DFT results

At the PBEsol+SOC level, trigonal BaInSiH [P3m1, No. 156] shows a conduction-band effective mass of 0.31 m_e.

According to DFT-LDA, WC-type NbN [P-6m2] (-1% uniaxial strain along [11-20]) has a cell volume per atom of 10 Å³ per atom. When unstrained NbN (P-6m2) is measured, the volume is 10.44 Å³/atom (diffraction).

At the r²SCAN level, triclinic Ti2Sn2Te3SSe4 [P1, No. 1] (applied [010]–[001] shear of +1.2%) (remark: without LO-TO splitting) shows a highest optical phonon frequency at Γ of 404 cm-1.

According to r²SCAN, γ-phosphorus(V) nitride (P = 8 GPa) (remark: without LO-TO splitting) has a highest optical phonon frequency at Γ of 1207 cm-1.

According to GGA-PBEsol, rhombohedral BaRu2Sn [R-3m, No. 166] has a cell volume per atom of 26 Å³ per atom.

According to PET-OMat-S (machine-learned potential), hexagonal SrPt5 [P6/mmm, No. 191] has a minimum optical phonon frequency ω_min at the Γ point (imaginary modes negative) of 64.21 cm-1.

At the PET-OMAD-S (machine-learned potential) level, tetragonal TiRu2Ge [P4/mmm, No. 123] shows a heat of formation of -0.7 eV atom⁻¹.

According to B3PW91, Ba2ScSbO6 [Fm-3m] has a calculated Eg (direct) of 5.533 eV. As measured, Ba2ScSbO6 (Fm-3m) has a band gap of 4.2 eV (powder, diffuse reflectance).

At the DFT-LDA level, Ag4Zn2SnGeS8 [P1] shows a cell volume per atom of 21 Å³ per atom.

At the r²SCAN level, monoclinic Ag2GeS3 [Cc, No. 9] (biaxial ε∥ = -1%, (010) plane) shows a calculated band-gap energy of 0.9 eV. In the lab, unstrained Ag2GeS3 (Cmc21) shows a band gap of 1.98 eV (optical absorption edge).

According to GGA-PBEsol, SbGa3N3As [Cm] has a heat of formation of 0.1 eV atom⁻¹.

At the sX-LDA level, GaBP2 [P3m1] (+0.8% biaxial strain in the (10-10) plane) shows a calculated band-gap energy of 0.5 eV.